Calculated properties

When PtGe4STe4 (space group Cm, no. 8) is calculated with GGA-PBE (remark: doubtful), the D(E) averaged from about 0.2 eV below to about 0.2 eV above E_F is 0.160 states/eV per atom.
We ran GFN1-xTB (tight binding) on Si3Ge2Sn (space group P3m1) and found that its average volume per atom is 24.1 Å3/atom.
When CrFe2 (space group Fmmm, no. 69) (-0.5% biaxial strain in the (001) plane) is calculated with GGA-PBEsol, the average volume per atom is 10.8 Å3/atom.
When BaGe2O5 (space group P-1, no. 2) is calculated with rigid-ion Morse (force field) (remark: without LO-TO splitting), the highest-frequency Γ mode without LO–TO splitting is 887 cm⁻¹.
We ran GGA-PBEsol on K2TaVO6 (space group Amm2, no. 38) (-1.5% biaxial strain in the (001) plane) and found that its strain energy per atom is 5.616 meV/atom and its mean in-plane stress (negative in compression) is -4.976 GPa.
When SiGe (space group I-4m2, no. 119) (-2.4% biaxial strain in the (001) plane) is calculated with GFN1-xTB (tight binding), the average volume per atom is 22.5 Å3/atom.
We ran GGA-PBEsol on LiCaPb2 (space group F-43m, no. 216) and found that its D(E) averaged from about 0.2 eV below to about 0.2 eV above E_F is 0.439 states/eV per atom and its average band velocity magnitude at E_F is 6.142 10⁵ m/s.
We ran PET-OMat-S (machine-learned potential) on TiNbVN3 (space group P-6m2, no. 187) (P-6m2 order with 0% unlike pairs) and found that its average volume per atom is 9.9 Å3/atom.
We ran PET-OMAD-S (machine-learned potential) on Ca2Hf2SiCl5 (space group Immm, no. 71) (remark: without LO-TO splitting) and found that its highest-frequency Γ mode without LO–TO splitting is 470 cm⁻¹.
When MgCdZn2S4 (space group P3m1, no. 156) (-2% uniaxial strain along [0001]) is calculated with GGA-PBE, the mean strain normal to the load axis is 0.576 %.
When ZrNbN2 (space group P4/mmm, no. 123) (-1.2% biaxial strain in the (110) plane) is calculated with GGA-PBE, the out-of-plane strain normal to (110) is 0.616 %.
Measurements on unstrained KZnF3 (Pm-3m) find a volume of 13.29 Å³/atom (diffraction). We ran GGA-PBEsol on cubic perovskite KZnF3 (-1.5% uniaxial strain along [001]) and found that its average volume per atom is 13.2 Å3/atom.
We ran PBE+D3(BJ) on InGaSSe (space group R3m) (-1.5% uniaxial strain along [11-20]) (remark: without LO-TO splitting) and found that its highest-frequency Γ mode without LO–TO splitting is 296 cm⁻¹.
We ran revPBE on Au3Bi3In2Sn (space group P3m1, no. 156) and found that its D(E) averaged from about 0.2 eV below to about 0.2 eV above E_F is 0.427 states/eV per atom.
We ran PBE+U on GdWFe11 (space group Imm2) and found that its formation energy per atom is -0.01 eV per atom.
We ran r²SCAN on a sheet of SnPtSe4 and found that its E_vac − E_CBM is 4.68 eV.
We ran r²SCAN+D3(BJ) on B2NAs (space group Amm2, no. 38) and found that its cell parameter a is 7.216 Å, its unit cell dimension b is 2.914 Å, its cell length c is 15.52 Å, its mass density is 3.374 g cm⁻³ and its avg. NN distance r_NN is 1.607 Å.
When CuPt-ordered Ga2PAs is calculated with MACE-MPA-0+D3(BJ) (machine-learned potential) (remark: without LO-TO splitting), the highest-frequency Γ mode without LO–TO splitting is 348 cm⁻¹.
We ran r²SCAN on Mg3SnGe2Si2N8 (space group P1, no. 1) and found that its CBM effective mass is 1.31 m0.
When K3FeF6 (space group Fm-3m, no. 225) is calculated with GGA-PBEsol, the average volume per atom is 17.0 Å3/atom.
When B5NP2As2 (space group R3m) is calculated with r²SCAN, the average volume per atom is 11.4 Å3/atom.
We ran bond-order (force field) on Cd3SeTe2 (space group P3m1) (-1% uniaxial strain along [0001]) and found that its average volume per atom is 31.6 Å3/atom.
We ran LDA on In4TeSeS2 (space group P3m1, no. 156) and found that its softest optical mode frequency at q = 0 (negative if unstable) is 22.93 cm⁻¹.
We ran GGA-PBEsol on NaAg2Br2I (space group P3m1, no. 156) (+1% biaxial strain in the (11-20) plane) and found that its out-of-plane strain normal to (11-20) is -1.139 %.